When the (112̄0) facet of intermetallic TaWMo [#156] (9.1 Å slab) is calculated with rev-vdW-DF2, the N(E) within ~0.2 eV of EF is 0.726 states/eV per atom.

We ran MACE-MPA-0+D3(BJ) (machine-learned potential) on Ge on the Ga site in gallium phosphide (GaP) [#166] (1 out of 26) and found that its substitution energy is 0.6 eV.

When the (001) surface of rutile MoO2 [P42/mnm] (4.8 Å film) is calculated with GGA-PBEsol (remark: doubtful: a missing or small moment may come from starting with too little spin, or none), the N(E) within ~0.2 eV of EF is 0.341 states/eV per atom.

When VO₂(R) is calculated with vdW-DF, the calculated bandgap is 0.0 eV. Experiment gives VO2 (monoclinic M1, P21/c) a band gap of 0.6 eV.

We ran PBE0@PBE on the (010) surface of SnSiO4 [Cmmm] (12.9 Å film) and found that its calculated bandgap is 4.0 eV.

When Si on the Ga site in ordered Ga₀.₂₅Al₀.₇₅P₀.₂₅As₀.₇₅ [#160] (1 out of 4) is calculated with GGA-PBE, the unit cell dimension a is 4.023 Å, the lattice parameter c is 39.04 Å, the ⟨d⟩ from the doped site to its 4 NNs is 2.367 Å and the per-atom volume change ΔV/V0 is -0.361 %.

We ran GGA-PBE on the (001) facet of nickel palladium antimonide (Ni₂PdSb₄) [#12] (15.9 Å slab) (remark: doubtful: it includes the strain energy of another functional's geometry) and found that its surface energy is 0.4 J m-2.

When S on the Sb site (site 1 of 2) in Ga₃AsSb₂ [#156] (+3% biaxial strain in the (0001) plane (cubic {111}), 1 in 8 substituted) is calculated with DFT-LDA, the unit cell dimension a is 4.308 Å, the lattice parameter c is 9.936 Å, the ⟨d⟩ from the doped site to its 4 NNs is 2.510 Å and the per-atom volume change ΔV/V0 is -1.609 %.

When the (100) facet of NiPdGeSi [#31] (8.4 Å slab) is calculated with r²SCAN (remark: doubtful: it includes the strain energy of another functional's geometry), the surface energy is 1.4 J m-2.

We ran r²SCAN on akimotoite (MgSiO₃) [#148] and found that its calculated maximum bandgap in the neighbourhood of the Fermi energy is 7.103 eV and its calculated HOMO-LUMO energy gap ΔEHL is 7.103 eV. Experimentally, MgSiO3 (enstatite, Pbca) has a band gap of 8.8 eV (300 K, normal-incidence specular reflectance).

When F on the O site (site 3 of 4) in ordered Mg₀.₅Zn₀.₅WO₄ [#3] (1 out of 16) is calculated with GGA-PBE, the unit cell dimension a is 4.730 Å, the unit-cell parameter b is 5.758 Å, the lattice parameter c is 5.047 Å, the ⟨dNN⟩ at the dopant site is 2.037 Å and the per-atom volume change ΔV/V0 is 0.734 %.

When NaNCO [#8] is calculated with GGA-PBE, the unit cell dimension a is 6.379 Å, the unit-cell parameter b is 3.682 Å, the lattice parameter c is 5.492 Å, the D_calc is 1.815 g/cm3, the nearest-neighbor distance averaged over all atoms is 1.522 Å and the average distance between Na and its 6 nearest neighbours is 2.503 Å.

We ran GGA-PBEsol on a neutral In vacancy in HInO2 [Pmn21] (32-atom cell, from the pure elements) (remark: doubtful: it includes the strain energy of another functional's geometry) and found that its energy of formation is 9.4 eV.

When a slab model of the (110) surface of Ta (thickness ~14 Å, Fe replacing the outermost Ta atoms) is calculated with GGA-PBE, the N(E) within ~0.2 eV of EF is 1.246 states/eV per atom, the spin polarization near EF is -24.00 % and the max. atomic spin moment ms is 2.290 μB.

When a 2D form of chromium manganese oxide (CrMn₂O₆) [#64] (1L nanosheet) is calculated with LDA+U, the max. atomic spin moment ms is 3.034 μB.

When a slab model of the (112̄0) surface of calcium aluminum silicide (CaAl₂Si₂) (thickness ~8 Å, Sr replacing the outermost Ca atoms) is calculated with GGA-PBEsol, the EA is 3.2 eV.